First-principles data

ZrC (P63mc), -1% biaxial strain in the (0001) plane | PET-MAD-S 1.6 (machine-learned potential) | E_strained − E_unstrained: 1.654 meV atom⁻¹ | half-trace of the in-plane stress tensor (compression negative): -1.684 GPa
Mg5Cd2O7 (I4/mmm) | SevenNet-0 (machine-learned potential) | bulk modulus B: 154 GPa
BiRuO3 (P4mm) | PET-OMat-S (machine-learned potential) | atomic volume: 13.1 Å^3/atom
Mn2NCl (Pm) | HSE06 (remark: doubtful: differences from other cells or methods may come from unequal k-meshes, smearings or other settings) | largest local magnetic moment (spin contribution): 3.393 μ_B
TiNb4CN4 (C2/m), +1% uniaxial strain along [100] | LDA | D(E) averaged from about 0.2 eV below to about 0.2 eV above EF: 0.413 states/eV per atom | E_strained − E_unstrained: 1.189 meV atom⁻¹ | σ_uniaxial (tensile > 0): 3.446 GPa
Ba2ZrTiO6 (P4/mmm), at a pressure of 4 GPa | PBEsol | atomic volume: 13.3 Å^3/atom
Ga2SeTe2, isolated sheet | r2SCAN | D(E) averaged from about 0.2 eV below to about 0.2 eV above EF: 0.361 states/eV per atom
Na6AsPS4Se4 (P1), -1% biaxial strain parallel to (001) | PBEsol | atomic volume: 22.3 Å^3/atom
InGaAlP3 (P3m1), +1.5% biaxial strain in the (11-20) plane | HSE06@PBE | theoretical energy gap: 1.86 eV
Al3Nb3N8 (R-3m) | PET-OMAD-S (machine-learned potential) | atomic volume: 10.8 Å^3/atom
InGa2AlSb4 (Pmm2), -2.25% biaxial strain in the (100) plane, other dimensions held | PBEsol | average nearest-neighbour interatomic distance: 2.636 Å | minimum first-shell distance around Sb: 2.616 Å | d_max from Sb to its first coordination shell: 2.755 Å
SnS (P63/mmc) | r2SCAN+rVV10 | D(E) averaged from about 0.2 eV below to about 0.2 eV above EF: 0.158 states/eV per atom | mean Fermi velocity ⟨vF⟩: 5.892 10⁵ m/s | shear modulus (VRH average): 22.74 GPa | Hill Young's modulus EH: 59.64 GPa | ΔE relative to Pnma: 173.0 meV atom⁻¹ | Poisson's ratio (Hill): 0.311 [expt.: SnS (Pnma): shear modulus 23.1 GPa (at room temperature, from the speeds of sound, on a sintered polycrystal), Young's modulus 39.6 GPa (ultrasonic pulse echo), Poisson's ratio 0.37 (ultrasonic pulse echo)]
HfN (P63/mmc), initial space group P63/mmc | PET-OMAD-S (machine-learned potential) | formation enthalpy: -1.91 eV atom⁻¹ [expt.: HfN (Fm-3m): formation enthalpy -371 kJ/mol]
SnO2 (P-3m1) | PBE+D3(BJ) | atomic volume: 13.6 Å^3/atom [expt.: SnO2 (P42/mnm): volume 11.97 Å³/atom (diffraction)]
TaNbCo6 (P4/mmm), shear strain of +0.75% between the [110] and [001] directions | PBE | E_strained − E_unstrained: 0.357 meV atom⁻¹ | shear stress: 1.260 GPa
W2Se3Te, isolated sheet | PBE (remark: doubtful) | ionization energy: 5.17 eV
WMo6 (Fmmm) | PET-MAD-S 1.6 (machine-learned potential) | shear modulus (VRH average): 104.3 GPa | Hill Young's modulus EH: 262.8 GPa | Poisson's ratio (Hill): 0.260 | polycrystalline longitudinal sound velocity: 5.316 km/s | polycrystalline transverse sound velocity: 3.028 km/s | ΘD (elastic): 399.0 K
MnCo3PbSn3 (R3) | MACE-MPA-0 (machine-learned potential) | shear modulus (VRH average): 23.86 GPa | Hill Young's modulus EH: 66.33 GPa | c11: 127.8 GPa | c12: 77.45 GPa | c13: 93.24 GPa | c33: 121.6 GPa
ZrHf3Si8 (Cm) | PBE | D(E) averaged from about 0.4 eV below to about 0.4 eV above EF: 0.244 states/eV per atom
Ga2TeSe (P63mc) | PET-OMAD-S+D3(BJ) (machine-learned potential) | atomic volume: 25.4 Å^3/atom
As4Se4BrClI2, isolated sheet | PBEsol (remark: doubtful: the k-points may have missed a band edge, or a crossing of bands) | theoretical energy gap: 1.23 eV
PdCoSi2 (P4mm) | PBEsol | density: 7.379 g/cm^3 | average nearest-neighbour interatomic distance: 2.330 Å | lattice parameter along the a axis: 3.166 Å | unit cell dimension c: 14.91 Å | avg. NN distance at the Co site (10 neighbors): 2.525 Å
IrWO5 (Amm2), +0.8% biaxial strain parallel to (001) | rSCAN | atomic volume: 13.3 Å^3/atom
NiAs-type PtBi (P63/mmc) | WC | atomic volume: 22.7 Å^3/atom [expt.: volume 22.13 Å³/atom (diffraction)]